DFT results

r-BN [R3m, no. 160] by rev-vdW-DF2 -> heat of formation -1.37 eV per atom [experiment: formation enthalpy = -247.6 kJ/mol, or -1.283 eV/atom (r-BN (rhombohedral), 298 K, derived from measured w-BN to r-BN transformation enthalpy, transformation enthalpy calorimetry)]
MgLa2TiO6 [P21/c, no. 14] by DFT (LDA) (remark: doubtful: it includes the strain energy of another functional's geometry) -> heat of formation -3.56 eV per atom
2H-TaS2 by DFT (LDA) -> heat of formation -1.34 eV per atom [experiment: formation enthalpy = -354 kJ/mol (powder, Kubaschewski's thermochemical tables)]
BiSeBr [Pnma, no. 62] by rev-vdW-DF2 (remark: doubtful: it relaxed to a cell whose proportions differ from the given one's by over 8%) -> heat of formation -0.67 eV per atom
GeCSn14 [F-43m, no. 216] by DFT (r2SCAN) -> heat of formation 0.23 eV per atom
wurtzite InN by PBE+D3(BJ) (remark: doubtful: it includes the strain energy of another functional's geometry) -> heat of formation 0.01 eV per atom [experiment: formation enthalpy = -21 kJ/mol, or -0.109 eV/atom (wurtzite, 298 K)]
Fe2W2Ni [Cmmm, no. 65] by PET-OMat-S (machine-learned potential) -> heat of formation 0.11 eV per atom
HfSeTe [P3m1, no. 156] by rSCAN (remark: doubtful: it includes the strain energy of another functional's geometry) -> heat of formation -1.25 eV per atom
Ga2AlSbAs2 [Cm] by DFT (PBEsol) -> heat of formation -0.25 eV per atom
rock salt HfN by DFT (r2SCAN) (remark: doubtful: it includes the strain energy of another functional's geometry) -> heat of formation -1.88 eV per atom [experiment: formation enthalpy = -369.2 kJ/mol (298.15 K)]
Pb2Si4C3Ge3 [Cm, no. 8] by DFT (PBE) (remark: doubtful: it includes the strain energy of another functional's geometry) -> heat of formation 0.44 eV per atom
L10 PtFe [P4/mmm] by DFT (PBEsol) -> heat of formation -0.20 eV per atom [experiment: formation enthalpy = -45.9 kJ/mol (give or take 0.02)]
Sr2ZrTiO6 [P4/mmm, no. 123] by SevenNet-0 (machine-learned potential) -> heat of formation -3.19 eV per atom
WReS2Te2 [Pm, no. 6] by PBE+D3(BJ) -> heat of formation -0.29 eV per atom
Ta2Nb3N5 [Amm2, no. 38] by DFT (PBE) -> heat of formation -1.17 eV per atom
La3NbO7 [Cmcm] by DFT (PBE) -> heat of formation -3.34 eV per atom